Simulation summary

spinel MgGa2O4 / GGA-PBE / bulk modulus: 163 GPa; vs measured: bulk modulus = 192 GPa (spinel, derived from measured elastic constants)
GaP (R-3m) / GFN1-xTB (tight binding) / bulk modulus: 60 GPa; vs measured: GaP (zincblende, F-43m): bulk modulus = 88.7 GPa
ordered Ga0.75Al0.25Sb (P-4m2) / GGA-PBEsol / bulk modulus: 53 GPa
Al3NAs2 (I-4m2) / SevenNet-l3i5 (machine-learned potential) (remark: doubtful: it relaxed to a cell whose proportions differ from the given one's by over 8%) / bulk modulus: 82 GPa
Ru2GeSi (P21/m) / PET-OMat-S (machine-learned potential) / bulk modulus: 193 GPa
FePdB2 (Amm2) / PET-OMat-S (machine-learned potential) / bulk modulus: 221 GPa
TaWRe (Amm2) / MACE-MPA-0 (machine-learned potential) / bulk modulus: 349 GPa
wurtzite CdS (P63mc) / PBEsol+D3(BJ) / bulk modulus: 72 GPa; vs measured: bulk modulus = 62.7 GPa (wurtzite)
GaScO3 (C2/m) / SevenNet-0+D3(BJ) (machine-learned potential) / bulk modulus: 142 GPa
In2GaPAs2 (P3m1) / PET-OMat-S (machine-learned potential) / bulk modulus: 54 GPa
Al / TPSS / bulk modulus: 87 GPa; vs measured: bulk modulus = 76 GPa (polycrystal, average value)
YNi2Ga2C (I4/mmm) / PET-OMat-S (machine-learned potential) / bulk modulus: 121 GPa
ordered Hf0.5Ti0.5S2 (P2_1/m) / GGA-PBEsol / bulk modulus: 83 GPa
wurtzite GaSb / PET-OMat-S (machine-learned potential) / bulk modulus: 44 GPa; vs measured: GaSb (F-43m): bulk modulus = 57.92 GPa
W2GeSi3 (Pm) / SevenNet-l3i5 (machine-learned potential) / bulk modulus: 220 GPa
wurtzite GaAs / GGA-PBEsol / bulk modulus: 70 GPa; vs measured: GaAs (F-43m): bulk modulus = 74.7 GPa
Hf2SiN4 (Cc) / SevenNet-0 (machine-learned potential) / bulk modulus: 169 GPa
gamma-InSe (R3m) / SevenNet-0+D3(BJ) (machine-learned potential) / bulk modulus: 24 GPa; vs measured: bulk modulus = 35 GPa (3-layer polytype, ultrasonic measurement)
Fe3CoNi8 (P2/m) / MEAM (force field) / bulk modulus: 189 GPa
Fe3Co2Ni7 (Amm2) / MEAM (force field) / bulk modulus: 193 GPa
ordered CoGe0.25Si0.75 (P2_1) / PET-OMat-S (machine-learned potential) / bulk modulus: 196 GPa
ordered Hf0.25Zr0.75N (C2/m) / GGA-PBEsol / bulk modulus: 273 GPa
KSnAs (P6_3mc) / GGA-PBEsol / bulk modulus: 28 GPa
zinc-blende Si0.5Ge0.5 (F-43m) / DFT-LDA / bulk modulus: 86 GPa